Simulation summary

r2SCAN+U gives CrYO4 [I4122] a volume of 13.2 Å³ per atom. When CrYO4 (I41/amd) is measured, the volume is 13.17 Å³/atom (diffraction).